Calculated properties

Ti6ZrC2N5 (Cm, no. 8), under uniaxial strain of -3% in the [010] direction | GFN1-xTB (tight binding) | volume 9.4 Å³/atom
PtCuGaZn (F-43m) | r2SCAN | volume 13.7 Å³/atom
Al5Ru2Ta (I4/mmm, no. 139) | PBEsol | volume 14.7 Å³/atom
TiMo3SSe7 (Pm) | r²SCAN+D3(BJ) | volume 20.4 Å³/atom
zinc-blende gallium(III) nitride | HSE06 | volume 11.4 Å³/atom [experiment: GaN (P63mc): volume 11.52 Å³/atom (diffraction)]
NbAlSc2O7 (Cm, no. 8) | PBEsol | volume 13.0 Å³/atom
Zn3Hg2MgTe6 (Pmm2, no. 25), external pressure of 2 GPa | PBEsol | volume 29.7 Å³/atom
C4H7BrClNS2 (Cc) | r²SCAN+D3(BJ) | volume 12.8 Å³/atom